[rev-vdW-DF2] HfPtVS6 (P312): magnetic moment = 0.1 μB per atom
[DFT (LDA)] CoZnAl2 (Cmcm, no. 63): magnetic moment = 0.0 μB per atom
[WC] TiAlO3 (Pnma, no. 62), +1.5% biaxial strain in the (001) plane: magnetic moment = 0.2 μB per atom
[rVV10] Mo2ZrVSe8 (Pmm2, no. 25): magnetic moment = 0.1 μB per atom
[DFT-PBEsol] ErZrBi (P4/nmm, no. 129) (remark: doubtful: the cells may be in different spin or electronic states, so their differences needn't come from the stated change): magnetic moment = 0.8 μB per atom
[DFT (LDA)] FeB-type MnB (Pnma), spins up-down-up-down: magnetic moment = 0.0 μB per atom; vs experiment: MnB (Pnma): saturation moment per atom 0.96 μB
[r2SCAN+D3(BJ)] 1T-VSe2 (P-3m1), at 1.5 GPa: magnetic moment = 0.4 μB per atom
[DFT-PBEsol] Mn3Cu2Zn3 (Immm, no. 71): magnetic moment = 1.1 μB per atom
[OFR2] Ni3Au4 (I4/mmm), +2.4% uniaxial strain along [100]: magnetic moment = 0.1 μB per atom
[hybrid DFT (HSE06)] ZnCdMnNbO6 (P1, no. 1), spins alternating (001) planes: magnetic moment = 0.0 μB per atom
[HSEsol] D03-ordered Fe3Al, -0.75% uniaxial strain along [110]: magnetic moment = 2.0 μB per atom; vs experiment: unstrained Fe3Al (Fm-3m): saturation moment per atom 1.3 μB
[DFT (LDA)] HfFe4Pt (F-43m, no. 216), spins up-up-down-down: magnetic moment = 0.0 μB per atom
[DFT (r2SCAN)] Zr2TiCu3 (P4/mmm, no. 123): magnetic moment = 0.4 μB per atom
[hybrid DFT (HSE06)] Sc5Co4Pb (P4/mmm, no. 123) (remark: doubtful: it relaxed to a cell whose proportions differ from the given one's by over 8%): magnetic moment = 0.2 μB per atom
[r2SCAN+rVV10] Rh2Co3PtAl2 (Pmmm, no. 47): magnetic moment = 0.8 μB per atom
[DFT-PBEsol] CsErS2 (R-3m, no. 166): magnetic moment = 0.7 μB per atom
[hybrid DFT (HSE06)] Na2LiTiCl6 (P-3m1, no. 164): magnetic moment = 0.1 μB per atom
[DFT-PBEsol] La2FeScSe6 (Fm-3m, no. 225), at 3 GPa: magnetic moment = 0.1 μB per atom
[DFT (LDA)] Nb2MnFeIr2Al2 (P-4m2, no. 115): magnetic moment = 0.1 μB per atom
[DFT (r2SCAN)] MnFeCo3PtNi2 (P2/m, no. 10), +3.6% biaxial strain in the (001) plane, other dimensions held: magnetic moment = 1.8 μB per atom
[hybrid DFT (HSE06)] CsMnFeO6 (P-31m, no. 162) (remark: not the ground state): magnetic moment = 0.6 μB per atom
[DFT-PBEsol] UAsTe (P4/nmm): magnetic moment = 0.8 μB per atom; vs experiment: UAsTe (I4/mmm): saturation moment per atom 0.43 μB (magnetization)
[DFT-PBEsol] MnFe4Co4Ni (P4mm, no. 99): magnetic moment = 1.4 μB per atom
[hybrid DFT (HSE06)] Mn2Ni3Ge (P63/mmc): magnetic moment = 1.6 μB per atom
[WC] beta-FeB (Pnma): magnetic moment = 0.6 μB per atom; vs experiment: saturation moment per atom 0.56 μB (FeB type, bulk magnetic measurements)
[DFT (LDA)] Co6BGa2 (P-62m, no. 189), spins alternating (0001) planes: magnetic moment = 0.0 μB per atom
[SCAN+rVV10] TaVPt2Se8 (P-1, no. 2): magnetic moment = 0.2 μB per atom
[DFT-PBEsol] Ce2STeH2 (P-3m1): magnetic moment = 0.3 μB per atom
[DFT-PBEsol] Co7RhNi2 (P3m1, no. 156): magnetic moment = 1.3 μB per atom
[DFT-PBEsol] Co3CuAl2 (P3m1, no. 156) (remark: doubtful): magnetic moment = 0.6 μB per atom
[r2SCAN+rVV10] CoPtCu6 (P-6m2, no. 187), on the lattice of CoPtNi6: magnetic moment = 0.2 μB per atom
[r2SCAN+rVV10] TiMoS2Te2 (P-6m2, no. 187), +0.75% biaxial strain in the (0001) plane: magnetic moment = 0.0 μB per atom